formula & symmetry & case & theory & remark & volume per atom [A^3/atom] & observed \\
\hline
ZnHOF & R3m & initial space group Cm & PBEsol & - & 10 & ZnHOF (Pnma): volume 9.38 Å³/atom (diffraction) \\
Sn2Ge7Si & Cm & - & MACE-MPA-0 (machine-learned potential) & - & 25 & - \\
ZnCd5Se2Te4 & P3m1 & - & TM & doubtful: the cell isn't fully relaxed & 31 & - \\
Cd4SnTe5 & I4/mmm & - & rev-vdW-DF2 & - & 30 & - \\
CuInSSe & I212121 & - & optB88-vdW & - & 24 & - \\
Ta4WMo & Amm2 & - & PBEsol & - & 17 & - \\
Ca2Ta2O7 & Fd-3m & -4.5% uniaxial strain along [111] & B3LYP+SOC & - & 13 & unstrained Ca2Ta2O7 (Fd-3m): volume 12.67 Å³/atom (diffraction) \\
GaSi5 & P-3m1 & - & vdW-DF3-opt2 & - & 16 & - \\